{"formula": "B27 iron monoboride", "xc": "HSE06+D3", "site-resolved spin magnetic moment of Fe [Bohr magnetons]": 2.91, "measured": "ordered moment = 1.1 μB (for Fe, 4 K, magnetisation)"}
{"formula": "orthorhombic YFeO3", "sg": "Pnma", "xc": "revPBE+D3", "site-resolved spin magnetic moment of Fe [Bohr magnetons]": 3.55}
{"formula": "Fe2MnSi", "sg": "Fm-3m", "xc": "vdW-DF2", "site-resolved spin magnetic moment of Fe [Bohr magnetons]": 0.65, "site-resolved spin magnetic moment of Mn [Bohr magnetons]": 2.47, "measured": "ordered moment = 2.3 μB (L2_1 full Heusler, for Mn, neutron diffraction)"}
{"formula": "chalcopyrite AgFeSe2", "xc": "OFR2", "site-resolved spin magnetic moment of Fe [Bohr magnetons]": 3.17}
{"formula": "iron pyroborate (Fe2B2O5)", "sg": "P-1", "xc": "BLYP", "site-resolved spin magnetic moment of Fe [Bohr magnetons]": 3.36}
{"formula": "triiron silicide (Fe3Si)", "sg": "Fm-3m", "xc": "r2SCANh", "site-resolved spin magnetic moment of Fe [Bohr magnetons]": 2.77, "measured": "ordered moment = 1.2 μB (for Fe)"}
{"formula": "spinel iron chromium sulfide", "xc": "PBE0", "site-resolved spin magnetic moment of Fe [Bohr magnetons]": 3.45, "site-resolved spin magnetic moment of Cr [Bohr magnetons]": 2.79, "measured": "ordered moment = 3.69 μB (for Fe, 4 K, neutron powder diffraction), ordered moment = 2.9 μB (for Cr, at 4.2 K, by neutron diffraction, on a powder)"}
{"formula": "calcite-type iron borate", "sg": "R-3c", "xc": "rVV10", "site-resolved spin magnetic moment of Fe [Bohr magnetons]": 3.67, "measured": "ordered moment = 4.7 μB (for Fe, 77 K)"}
{"formula": "orthorhombic CuFe2S3", "xc": "HSE06", "site-resolved spin magnetic moment of Fe [Bohr magnetons]": 3.56, "measured": "ordered moment = 3.2 μB (for Fe, roughly)"}
{"formula": "L12 FeNi3", "sg": "Pm-3m", "xc": "LAK", "site-resolved spin magnetic moment of Fe [Bohr magnetons]": 3.37, "site-resolved spin magnetic moment of Ni [Bohr magnetons]": 0.97, "measured": "ordered moment = 2.97 μB (Cu3Au type, for Fe, ordered, neutron diffraction), ordered moment = 0.62 μB (Cu3Au type, for Ni, ordered state)"}
{"formula": "cubic iron(II,III) oxide", "xc": "r2SCANh", "site-resolved spin magnetic moment of Fe [Bohr magnetons]": 3.88, "measured": "ordered moment = 4 μB (powder, for Fe, 298 K, A (tetrahedral) site, room temperature uncertain)"}
{"formula": "Tb3Fe5O12", "sg": "Ia-3d", "xc": "r2SCAN+U", "remark": "4f moments left out", "site-resolved spin magnetic moment of Fe [Bohr magnetons]": 3.98}